Simulation summary

At the GGA-PBE level, Al₃AsSb₂ (#156) (+3% (11-20) biaxial strain) (remark: without LO-TO splitting) shows a highest phonon wavenumber at q = 0 (without LO–TO splitting) of 317 cm^-1.
According to PET-OMat-S (machine-learned potential), ZnNiSb₂ (#164) (remark: without LO-TO splitting) has a highest phonon wavenumber at q = 0 (without LO–TO splitting) of 211 cm^-1.
According to GFN1-xTB (tight binding), WMoSe₄ (#59) (+1% uniaxial strain parallel to [010]) (remark: without LO-TO splitting) has a highest phonon wavenumber at q = 0 (without LO–TO splitting) of 305 cm^-1.
According to GGA-PBEsol, In₄BP₃Sb₂ (#8) (remark: without LO-TO splitting) has a highest phonon wavenumber at q = 0 (without LO–TO splitting) of 633 cm^-1.
At the GGA-PBEsol level, antiperovskite MgCNi₃ (remark: without LO-TO splitting) shows a highest phonon wavenumber at q = 0 (without LO–TO splitting) of 607 cm^-1.
According to r2SCAN meta-GGA, antifluorite dirubidium sulfide (#225) (remark: without LO-TO splitting) has a highest phonon wavenumber at q = 0 (without LO–TO splitting) of 148 cm^-1.
At the GGA-PBE level, BeZnS₂ (#156) (-1.5% (0001) biaxial strain) (remark: without LO-TO splitting) shows a highest phonon wavenumber at q = 0 (without LO–TO splitting) of 556 cm^-1.
According to GFN1-xTB (tight binding), GeSi₅ (#44) (+3% uniaxial strain parallel to [001]) (remark: without LO-TO splitting) has a highest phonon wavenumber at q = 0 (without LO–TO splitting) of 431 cm^-1.
At the SevenNet-0 (machine-learned potential) level, Pb₂TiHfO₆ (#99) (remark: without LO-TO splitting) shows a highest phonon wavenumber at q = 0 (without LO–TO splitting) of 775 cm^-1.
At the GGA-PBE level, SnGeO4 (Cmmm) (remark: without LO-TO splitting) shows a highest phonon wavenumber at q = 0 (without LO–TO splitting) of 744 cm^-1.
At the GGA-PBEsol level, In₃GaN₃As (#156) (+1% (11-20) biaxial strain) (remark: without LO-TO splitting) shows a highest phonon wavenumber at q = 0 (without LO–TO splitting) of 539 cm^-1.
According to revPBE, BiGaO3 (R-3) (remark: doubtful: it relaxed to a cell whose proportions differ from the given one's by over 8%; without LO-TO splitting) has a highest phonon wavenumber at q = 0 (without LO–TO splitting) of 608 cm^-1.
At the GGA-PBEsol level, a sheet of AlBAs₂ (remark: without LO-TO splitting) shows a highest phonon wavenumber at q = 0 (without LO–TO splitting) of 769 cm^-1.
According to PET-MAD-S 1.6+D3(BJ) (machine-learned potential), HfSeS (#164) (+1.5% (0001) biaxial strain) (remark: without LO-TO splitting) has a highest phonon wavenumber at q = 0 (without LO–TO splitting) of 311 cm^-1.
According to MACE-MPA-0 (machine-learned potential), BaAu4P2 (R-3m) (remark: without LO-TO splitting) has a highest phonon wavenumber at q = 0 (without LO–TO splitting) of 171 cm^-1.
At the PET-OMAD-S+D3(BJ) (machine-learned potential) level, ZnGeN₂ (zinc germanium dinitride) (#160) (-2% uniaxial strain parallel to [0001]) (remark: without LO-TO splitting) shows a highest phonon wavenumber at q = 0 (without LO–TO splitting) of 793 cm^-1. As measured, unstrained ZnGeN2 (Pna21) has a highest zone-centre phonon of 785.9 cm⁻¹ (single crystal, polarized micro-Raman).